According to DFT (LDA), anhydrite (CaSO4) (space group No. 63) ((010) biaxial strain, ε = -4.5%) has a mean atomic volume of 11.4 Å³ per atom. Measurements on unstrained CaSO4 (Cmcm) find a volume of 12.73 Å³/atom (diffraction).
According to AM05, Pb2SnTiO6 (space group Amm2) has an effective mass of electrons of 0.37 m0.
According to PBE+D3(BJ), WMoS2Se2 (space group No. 187) has an effective mass of electrons of 0.50 m0.
At the DFT (PBE) level, an isolated sheet of NiO (biaxially strained in plane by +1%) shows a net magnetic moment μ of 0.57 μ_B/atom.
According to PET-OMAD-S (machine-learned potential), AuAg2Bi2 (space group No. 64) (under biaxial strain of +2.4% in the (100) plane, other dimensions fixed) has a strain energy per atom of 13.86 meV atom⁻¹ and an average of the two in-plane principal stresses (tension taken as positive) of 3.845 GPa.
At the r2SCAN+rVV10+SOC level, PbBi2S2Te2 (space group No. 166) shows a mean atomic volume of 30.1 Å³ per atom.
At the HSE06@PBE level, BaSO3 (space group P21/m) (on the lattice of PbSO3) shows a calculated band gap of 5.74 eV.
At the DFT (PBE) level, TiS (space group No. 186) (remark: doubtful: it includes the strain energy of another functional's geometry) shows an energy relative to the R-3m phase of 347.4 meV atom⁻¹.
According to DFT (PBEsol), Ga3N2P (space group No. 156) has a mean atomic volume of 14.0 Å³ per atom.
At the DFT (PBE) level, anatase HfO2 (space group No. 141) (remark: doubtful: it includes the strain energy of another functional's geometry) shows an energy relative to the Pbca phase of -25.76 meV atom⁻¹.
At the DFT (r2SCAN) level, In3AlSb4 (space group No. 8) (ordered Cm structure with 33% unlike-atom pairs) shows a mean atomic volume of 33.7 Å³ per atom.
According to DFT (r2SCAN), TiMoN2 (space group No. 174) (uniaxially strained by +1% along [11-20]) has a strain energy per atom of 1.152 meV atom⁻¹ and a uniaxial stress (+ tensile, − compressive) of 3.730 GPa.
At the DFT (LDA) level, NbPtS2Se2 (space group No. 12) (remark: doubtful: it includes the strain energy of another functional's geometry) shows a formation energy per atom of -0.53 eV/atom.
At the DFT (LDA) level, wurtzite ZnTe shows a calculated band gap of 1.41 eV. As measured, ZnTe (P63mc) has a band gap of 2.3 eV (nanostructure, micro-photoluminescence of single nanowires at room temperature).
At the rSCAN level, bcc Au shows a mean atomic volume of 17.8 Å³ per atom. Experimentally, Au (Fm-3m) has a volume of 16.88 Å³/atom (293 K, diffraction).
According to PET-OMat-S (machine-learned potential), GeSiO4 (space group No. 5) (external pressure of 4 GPa) has a mean atomic volume of 14.1 Å³ per atom.
According to SevenNet-l3i5 (machine-learned potential), Ge2BiSb3Te8 (space group No. 8) ([010] axis strained by +3%, remaining dimensions unchanged) has a uniaxial stress (+ tensile, − compressive) of 1.438 GPa.
At the GW (G0W0@PBEsol) level, GaB2As3 (space group No. 44) ((001) biaxial strain, ε = +1%) shows a calculated smallest valence-to-conduction band gap at the same k-point of 1.387 eV.
At the rSCAN level, In2O (space group No. 224) shows a density of states within about 0.2 eV of the Fermi energy of 0.415 states/eV per atom.
According to DFT (PBEsol), antiperovskite Cr3GaN (under biaxial strain of -3.6% in the (001) plane, other dimensions fixed) has a calculated band gap of 0.00 eV.
According to DFT (PBEsol), Mg2ScPO2 (space group No. 139) has a mean atomic volume of 13.4 Å³ per atom.
According to DFT (PBEsol), Hf3TiN4 (space group No. 221) has a mean atomic volume of 11.0 Å³ per atom.
At the DFT (LDA) level, Zr2Ti2Si3Ge (space group Pm) shows a formation energy per atom of -0.85 eV/atom.
According to DFT (LDA), NbSi7C8 (space group P3m1) has a formation energy per atom of -0.14 eV/atom.